Calculated properties

We ran r²SCAN on Sc2O3 (scandium oxide) in R-3c, No. 167 and found that its ρ_calc is 3.92 g/cc, its ΔE vs. competing phases is 37 meV per atom and its cohesive energy is 7.14 eV per atom. Experiment gives Sc2O3 (Ia-3) a cohesive energy of 7.03 eV per atom (with the zero-point motion left in, extrapolated to 0 K, from enthalpies of formation and atomisation). Experiment gives Sc2O3 (cubic, Ia-3) a density of 3860 kg/m³.
We ran HSE on antifluorite distrontium silicide and found that its calculated E_g (direct) is 0.75 eV.
We ran r²SCAN on a (110)-oriented surface of Ti3SnO8 in P-421m, No. 113 and found that its ionization energy is 7.8 eV.
We ran r²SCANh on AgZn2GaS4 in I-42m and found that its calculated energy gap is 2.7 eV.
When RbTl3O5 in Pnma, No. 62 is calculated with r²SCAN, the total magnetic moment per atom is 0.0 Bohr magnetons per atom.
When the (010) surface of Sc2CoSn6 in Cmmm (no spin) is calculated with r²SCAN, the surface energy σ is 0.8 J/m².
When Ba15FeP48 in P1 is calculated with r²SCANh (remark: the magnetic order is undecided), the total magnetic moment per atom is 0.1 Bohr magnetons per atom.
We ran the study of adsorption in HSE06+D4 (starting from r²SCAN's structures) on a (100)-oriented surface of NaGdO2 in I41/amd, No. 141 and found that its energy of adsorption of CO from the D4-corrected HSE06 hybrid functional is -0.76 eV.
When Y2Pt4AlSi3 in P-4m2, No. 115 is calculated with r²SCAN, the volume is 17 Å^3/atom.
We ran HSE on Mg3MnTe4 in P-4m2, No. 115 and found that its calculated energy gap is 3.3 eV.
We ran r²SCAN+rVV10 on Pb3Bi2Te2Se4 in R-3m, No. 166 and found that its ρ_calc is 7.89 g/cc, its ΔE vs. competing phases is 0 meV per atom and its cohesive energy is 3.27 eV per atom.
We ran r²SCAN on MnNiAl2 in I4/mmm, No. 139 and found that its ρ_calc is 5.46 g/cc, its ΔE vs. competing phases is 82 meV per atom, its cohesive energy is 4.18 eV per atom and its N(E_F) is 0.56 per eV per atom.
When a (001)-oriented surface of ScMoGe in Pnma, No. 62 is calculated with r²SCAN, the WF is 3.8 eV.
We ran band alignment in G0W0 (on r²SCAN's bands) on the (010) surface of MgAl2GeN4 in Pmn21 (remark: about 0.4 eV less on a face of like energy) and found that its ionisation energy of the most stable surface (G₀W₀) is 7.12 eV and its G0W0 electron affinity of the most stable surface is 1.60 eV.
When Ni6CuAl in P4/mmm is calculated with r²SCAN+rVV10, the E_form is -0.2 eV per atom.
We ran r²SCAN+rVV10 on Na12Cd7In in R-3 and found that its ρ_calc is 3.55 g/cc, its ΔE vs. competing phases is 38 meV per atom, its cohesive energy is 1.33 eV per atom and its N(E_F) is 0.38 per eV per atom.